Simulation summary

PBE gives Sn2Si3C4Ge (No. 8) an a of 11.38 Å, a b-axis lattice constant of 3.386 Å and a lattice parameter c of 8.609 Å.
PBE gives Zr2Rh2BiSb (No. 160) an a of 4.510 Å and a lattice parameter c of 22.16 Å.
r2SCAN gives LaOBiTe2 (No. 129) an a of 4.298 Å, a lattice parameter c of 16.03 Å, a density of 6.944 g cm⁻³, an average distance from each atom to its closest neighbor of 2.738 Å and a shortest interatomic distance d_min of 2.433 Å.
r2SCAN predicts that the point defect Pd(Al) in CsCl-type ScAl (1-in-16 replacement) has an a of 3.370 Å, a mean dopant–neighbour distance over the 8 closest atoms of 2.893 Å and a change in cell volume per atom of -0.009 %.
PBE gives the point defect N(O) (site 5 of 5) in NbVO5 (No. 9) (N doping level: 5%) an a of 12.44 Å, a b-axis lattice constant of 4.861 Å, a lattice parameter c of 5.633 Å, a mean dopant–neighbour distance over the 2 closest atoms of 1.971 Å and a change in cell volume per atom of 1.245 %.
PBE gives the point defect Te(As) (site 1 of 4) in In2AsSb (No. 99) (1-in-8 replacement) an a of 5.896 Å, a lattice parameter c of 12.78 Å, a d_avg (doped site to nearest atom) of 2.644 Å and a change in cell volume per atom of 2.512 %.
r2SCAN predicts that Sn substituting for Ge in WGe2 (I4/mmm) (1 in 18) has an a of 3.340 Å, a lattice parameter c of 8.243 Å, a mean dopant–neighbour distance over the 10 closest atoms of 2.784 Å and a change in cell volume per atom of 1.715 %.
r2SCAN gives Hf2TiC3 (No. 164) an a of 3.215 Å and a lattice parameter c of 7.847 Å.
PBEsol gives the point defect Zn(Al) in rock-salt AlAs (Zn doping level: 12.5%) an a of 5.250 Å, a mean dopant–neighbour distance over the 6 closest atoms of 2.632 Å and a change in cell volume per atom of -0.143 %.
PBEsol predicts that Li2HfVO4 (No. 123) has an a of 4.243 Å and a lattice parameter c of 4.062 Å.
Measurements on CoGe (C2/m) find a = 11.65, b = 3.807, c = 4.945 Å (on the paper's own axes) and a density of 8.24 g/cm³ (Ni3Sn4 type, pycnometric). PBE predicts that monoclinic CoGe has an a of 11.73 Å, a b-axis lattice constant of 3.758 Å, a lattice parameter c of 4.927 Å, a density of 8.159 g cm⁻³, an average distance from each atom to its closest neighbor of 2.397 Å and a β (conventional cell) of 99.45 degrees.
PBE gives Cl substituting for Te in ZnTe (I-4m2) (under +1.2% of biaxial strain in the (001) plane, 6.25% Cl) an a of 4.423 Å, a lattice parameter c of 6.064 Å, a mean dopant–neighbour distance over the 4 closest atoms of 2.719 Å and a change in cell volume per atom of -0.005 %.
PBE gives the point defect Si(N) in zinc-blende GaN (No. 216) (1-in-16 replacement) an a of 4.622 Å, a mean dopant–neighbour distance over the 4 closest atoms of 2.267 Å and a change in cell volume per atom of 4.891 %.
PBEsol gives the point defect Zn(Ag) in Na4Ag4SeSTe2 (No. 107) (1-in-8 replacement) an a of 6.179 Å, a lattice parameter c of 14.51 Å, a mean dopant–neighbour distance over the 10 closest atoms of 3.004 Å and a change in cell volume per atom of 2.392 %.
PBE gives Ga substituting for Si (next to 4 Ge, 5 Ni and 1 Pt) in Pt2Ni2GeSi3 (P4mm) (under -2% of biaxial strain in the (001) plane, 1 in 12) an a of 3.291 Å, a lattice parameter c of 10.04 Å, a mean dopant–neighbour distance over the 10 closest atoms of 2.660 Å and a change in cell volume per atom of 0.338 %.
PBE+D3(BJ) predicts that SnPtTe4 (No. 10) has an a of 5.382 Å, a b-axis lattice constant of 4.144 Å and a lattice parameter c of 7.262 Å.